First-principles data

DFT-LDA predicts that a (11-20)-oriented NiCu₂Al surface [R3m, #160] (6.5 Å thick) has a density of states within about 0.2 eV of the Fermi level of 0.585 states/eV per atom. MS2 predicts that Sb_As× (site 3 of 3) in Al₆As₅Sb [R3, #146] (48-atom supercell, referenced to the pure elements) (remark: doubtful: it includes the strain energy of another functional's geometry) has a formation energy of 0.99 eV. N12 gives delafossite SmCuO₂ a density of states within about 0.2 eV of the Fermi level of 1.094 states/eV per atom, a mean Fermi velocity of 0.701 10⁵ m/s, a spin polarisation near the Fermi level of 100 % and a largest spin moment on one atom of 5.116 μB. SOGGA predicts that the (100) surface of LaAg2Al2 [I4/mmm] (9.0 Å film) (remark: doubtful: it includes the strain energy of another functional's geometry) has a surface energy of 1.32 J/m2. DFT (PBEsol) gives a (111)-cut slab of Pd₆Zn₂B (ca. 9 Å thick, in the ordered crystal's own setting, outermost Pd sites occupied by Rh) a density of states within about 0.2 eV of the Fermi level of 1.014 states/eV per atom. OFR2 predicts that BaIrRh₂In₄ [R-3m, #166] has a density of states within about 0.2 eV of the Fermi level of 0.541 states/eV per atom. M05-2X gives InSiTe₃ [P-31m, #162] a calculated widest gap near the Fermi level of 3.344 eV and a calculated gap between filled and empty levels of 3.344 eV. DFT (PBEsol) predicts that TiMnFeAl [F-43m] (remark: without LO-TO splitting) has a highest zone-center phonon of 360 cm-1. mBEEF predicts that Pt₂Ni₃Al₅ [P2/m, #10] has a density of states within about 0.2 eV of the Fermi level of 0.339 states/eV per atom. DFT (r2SCAN) predicts that Ga_Cd (site 1 of 2) in MgCdTe₂ [P1, #1] (site fraction 1/8) (remark: doubtful: the moment doesn't fit the electron count, so bands are partly filled on this k-mesh) has a net spin moment of the cell of 0.836 μB and a largest spin moment on one atom of 0.206 μB. Experimentally, KMnF3 (Pnma) has an ordered moment of 4.8 μB (for Mn, 10 K, neutron powder diffraction). DFT (PBEsol) predicts that KMnF₃ (potassium manganese fluoride) [Pnma, #62] (remark: not the ground state) has a largest spin moment on one atom of 4.349 μB. DFT (r2SCAN) gives ZrTiN₂ [I4₁/amd, #141] a lattice constant a of 4.443 Å, a lattice constant c of 8.815 Å, a density of 6.379 g/cm³, a mean distance to the nearest neighbour of 2.171 Å and a shortest distance between two atoms of 2.154 Å. Experiment gives undoped Na2ZnGe2S6 (Cc) a band gap of 3.25 eV. vdW-DF-cx predicts that Pb substituting for Na (6-fold site) in Na2ZnGe2S6 [Cc] (1 in 8) has a calculated widest gap near the Fermi level of 1.999 eV and a calculated gap between filled and empty levels of 0.000 eV. DFT (PBEsol) gives a (100)-oriented CaTl₂I₄ surface [C2/m, #12] (13.0 Å thick) (remark: doubtful: the cells may differ in a second way, such as a distortion that only some of them made, so their differences needn't come from the stated change) a surface energy of 0.04 J/m2. hybrid DFT (HSE06) gives MgMnBi₂S₄Cl₂ [C2/m, #12] (remark: not the ground state) a calculated widest gap near the Fermi level of 2.319 eV, a calculated gap between filled and empty levels of 2.319 eV and a largest spin moment on one atom of 4.527 μB. hybrid DFT (HSE06) gives Al_Cd in CdHg₂Zn₂S₅ [R3m, #160] (site fraction 1/4) a substitution energy of -0.28 eV. r2SCAN+rVV10 gives Sn_Ga in InGa₂AlSb₄ [P-42m, #111] (site fraction 1/8) (remark: doubtful) a substitution energy of 1.06 eV. hybrid DFT (HSE06) predicts that S substituting for Cl in GdOCl [P4/nmm] (1 in 8) has a substitution energy of 2.97 eV. DFT (r2SCAN) predicts that Va_Y× in YRhBi₂ [P4/nmm, #129] (32-atom supercell, referenced to the pure elements) (remark: doubtful) has a formation energy of 2.92 eV. As measured, ZnGeP2 (I-42d) has a band gap of 2.0 eV (single crystal, absorption edge and electroreflectance). hybrid DFT (HSE06) predicts that chalcopyrite-type zinc germanium phosphide has a calculated widest gap near the Fermi level of 1.887 eV and a calculated gap between filled and empty levels of 1.887 eV. DFT (PBEsol) gives Va_H× in Li₄HF₃ [Pm-3m, #221] (32-atom supercell, referenced to the pure elements) a formation energy of 1.86 eV. Experimentally, bulk Cu3Sn (phase not stated) has a band gap of 0 eV (a metal, no gap). r2SCAN+SOC predicts that the (11-20) surface of Cu3Sn [P63/mmc] (11.0 Å film) has a calculated band gap of 0.00 eV. HSE03 gives a (11-20) film of PdNi (about 8 Å thick, with Ru for the outermost Pd) (remark: doubtful) a work function of 4.12 eV. r2SCAN+SOC predicts that a (010)-oriented NbTi₅C₆ surface [C2/m, #12] (13.8 Å thick) has a density of states within about 0.2 eV of the Fermi level of 0.277 states/eV per atom.